compound  symmetry  case  observed  functional  calculated band gap [eV]
HfZrO4  P-4m2  +2.4% uniaxial strain along [001]  -  revPBE  4.3
Mo2S3Se5W2  P3m1  +1.6% biaxial strain in the (0001) plane, other dimensions held  -  PBE  0.3
CaCNSb  R3m  -  -  HSE06@PBE  0.8
Cu5Ni  P-3m1  -  -  PBE  0.0
Bi4SSe  Pc  -  -  rVV10  0.0
hexagonal InGaO3  P63/mmc  -2% biaxial strain in the (0001) plane  unstrained InGaO3 (β-Ga2O3 type, C2/m): band gap 3.3 eV (approximate)  HSE06@PBE  3.3
Sb2Se3  -  sheet  -  HSE06@PBE  1.0
Nb4Se8V  P63/mmc  at 2 GPa  -  HSE06  0.0
FeIn2O6Ti  P-6m2  -  -  PBEsol  0.0
In2SSe  Pmn21  -  -  LDA  1.1
2H-tungsten diselenide  P63/mmc  +1.6% biaxial strain in the (0001) plane  unstrained WSe2 (2H, P63/mmc): band gap 1.2 eV  PBE+D3(BJ)  0.9
GaO6Y3  R3  -  GaO6Y3 (Cmc21): band gap 5.49 eV (powder, UV-visible absorption)  PBE  4.1